Simulation summary

FeO (space group No. 119) | LDA | DOS near E_F (about ±0.4 eV): 1.107 states/eV per atom | maximum local spin moment: 2.235 Bohr magnetons; vs measured: FeO (Fm-3m): ordered moment 4.03 μB (for Fe, for the composition Fe₀.₉₉O, at 8 K, by neutron diffraction, on a powder)
ordered ReS0.25Te1.75 (space group No. 156) | LDA | DOS near E_F (about ±0.4 eV): 0.881 states/eV per atom | maximum local spin moment: 0.020 Bohr magnetons
δ3-MoN | optB86b-vdW | DOS near E_F (about ±0.4 eV): 0.390 states/eV per atom
ordered Nb0.5Ta0.5N (space group No. 187), P-6m2-type order, 62% pairs of dissimilar atoms | r²SCAN | DOS near E_F (about ±0.4 eV): 0.079 states/eV per atom | energy relative to the P-6m2 ordering with 25% unlike pairs: 0.705 meV per atom
HfZr4NbN6 (space group No. 8), +1.5% equibiaxial strain in (001) | optB86b-vdW | DOS near E_F (about ±0.4 eV): 0.365 states/eV per atom
HfVO4 (space group No. 113), -2% equibiaxial strain in (001) | PBE | DOS near E_F (about ±0.4 eV): 0.350 states/eV per atom | DOS spin polarization near E_F: 97.84 % | maximum local spin moment: 1.018 Bohr magnetons
NbMo2N3 (space group No. 187) | PBEsol | DOS near E_F (about ±0.4 eV): 0.423 states/eV per atom | energy relative to the ordered P-3m1 structure: 3.290 meV per atom
L11 CoPt (space group No. 166), ferromagnetic order | r2SCAN+rVV10 | DOS near E_F (about ±0.4 eV): 0.890 states/eV per atom | DOS spin polarization near E_F: -64.21 % | maximum local spin moment: 2.082 Bohr magnetons; vs measured: CoPt (P4/mmm): ordered moment 1.7 μB (powder, for Co, neutron diffraction)
ordered Zr0.5Ti0.5Ge (space group No. 51), -1% equibiaxial strain in (001) | PBEsol | DOS near E_F (about ±0.4 eV): 0.523 states/eV per atom | energy relative to the unstrained structure: 2.743 meV per atom | average in-plane stress (tensile positive): -2.654 GPa
TaSiCSn (space group No. 156), under 5 GPa pressure | WC | DOS near E_F (about ±0.4 eV): 0.691 states/eV per atom
Mg5Al (space group No. 10) | LDA (VWN) | DOS near E_F (about ±0.4 eV): 0.390 states/eV per atom
Y4Al4Ge3Si (space group No. 38) | LDA | DOS near E_F (about ±0.4 eV): 0.295 states/eV per atom